Task: estimate the optB88-vdW result for MgCu2-type V2Zr.
Answer: density of states within about 0.2 eV of the Fermi energy 1.661 states/eV per atom

Task: estimate the GGA-PBEsol result for InScYN3 (#156).
Answer: elastic constant C33 344.1 GPa, elastic constant C44 88.12 GPa, ν_VRH 0.261, polycrystalline longitudinal sound velocity 7.143 km s⁻¹, polycrystalline shear wave velocity 4.060 km s⁻¹ and elastic Debye temperature θD 577.0 K

In the lab, ZnCa2N2 (crystalline ZnCa2N2, I4/mmm) at ambient pressure shows a band gap of 1.6 eV (powder).
Task: estimate the HSEsol result for ZnCa2N2 (#139) (at 4 GPa).
Answer: calculated E_gap 1.46 eV

Task: estimate the GGA-PBE result for ZnGeN2 (#166).
Answer: E_form 0.24 eV atom⁻¹

Task: estimate the r2SCAN+D3(BJ) result for half-Heusler ZnLiP (-1.5% uniaxial strain along [001], other dimensions held).
Answer: elastic strain energy 1.809 meV per atom and σ_uniaxial (tensile > 0) -2.238 GPa

Experimentally, unstrained BN (cubic, F-43m) has a band gap of 6.4 eV.
Task: estimate the HSE06@PBE result for c-BN (+1% biaxial strain in the (111) plane).
Answer: calculated E_gap 5.81 eV

Experiment gives unstrained AlN (P63mc) a volume of 10.43 Å³/atom (diffraction).
Task: estimate the r²SCAN result for wurtzite AlN (#186) (+3% biaxial strain in the (0001) plane).
Answer: atomic volume 10.8 A^3/atom

When AlCu (C2/m) is measured, the volume is 14.03 Å³/atom (diffraction).
Task: estimate the PET-MAD-S 1.6 (machine-learned potential) result for AlCu (#10).
Answer: atomic volume 13.2 A^3/atom